Simulation summary

DFT (r2SCAN) predicts that orthorhombic Ti₃B₂ in Pmn2₁ has a formation energy of -0.71 eV/atom. r2SCAN+U gives hexagonal tungsten bronze FeF₃ a bulk modulus of 29 GPa. As measured, FeF3 (R-3c) has a bulk modulus of 14 GPa (time-of-flight neutron powder diffraction to 8.28 GPa). DFT (r2SCAN) gives the (10-11) surface of Fe3NiGe4 in R3 a surface energy of 1.11 J/m2. HSE06 fit to orders gives orthorhombic AgNiFeSnO₅ in Pmn2₁ (transition: Néel) a Curie-Weiss temperature by the fit to orders in HSE06 of -1322 K. DFT (r2SCAN) gives rhombohedral Li₇NiPd₁₂B₄ in R3 a formation energy of -0.39 eV/atom. r2SCAN+rVV10 predicts that monoclinic GeSe₃ in Cc has a formation energy of -0.20 eV/atom. DFT (r2SCAN) predicts that cubic TiWMn₂ in Fm-3m has a shear modulus of 134 GPa and a Young's modulus of 343 GPa. DFT (r2SCAN) predicts that trigonal CaSc₂GaZrN₅ in P3m1 has a volume of 12.2 Å³/atom. r2SCAN+DMFT at 600 K with a fixed double counting, paramagnetic gives orthorhombic HfMnB₄ in Pbam (double counting: fixed, bands: r2scan, kelvin: 600) a paramagnet's gap by DMFT of 0.0 eV and a mass enhancement by DMFT of 1.26. r2SCAN+rVV10 predicts that BiSnCl5 in Cc has a theoretical least direct gap of 2.44 eV. an optimally tuned hybrid (PBE-based, with a spin-orbit correction) predicts that CsCl-type CsI in Pm-3m has a theoretical excess of the least direct gap over the band gap, by the optimally tuned hybrid of 0.00 eV. the RPA on the spins' coupling (on r2SCAN+U's orbitals) predicts that Cu3Cr2F17 in C2/m has a lead of parallel spins by the RPA of -86 meV per magnetic atom and a lead of the best antiparallel order over parallel spins by the RPA of 86 meV per magnetic atom.